{"formula": "borazine (BNH2)", "case": "under an applied pressure of 1.5 GPa", "xc": "PET-MAD-S 1.6+D3(BJ) (machine-learned potential)", "mean atomic volume [Å³/atom]": 8, "measured": "BNH2 (P43212) at ambient pressure: volume = 10.14 Å³/atom (diffraction)"}
{"formula": "lanthanum titanium trioxide", "sg": "P3m1", "xc": "r²SCAN", "near-Fermi-level density of states (DOS, window half-width ≈ 0.2 eV) [states/eV per atom]": 0.412, "spin polarization ratio near the Fermi energy [%]": 100, "maximum local spin moment [μ_B]": 0.904, "measured": "LaTiO3 (orthorhombically distorted perovskite, Pnma): ordered moment = 0.46 μB (for Ti, neutron scattering)"}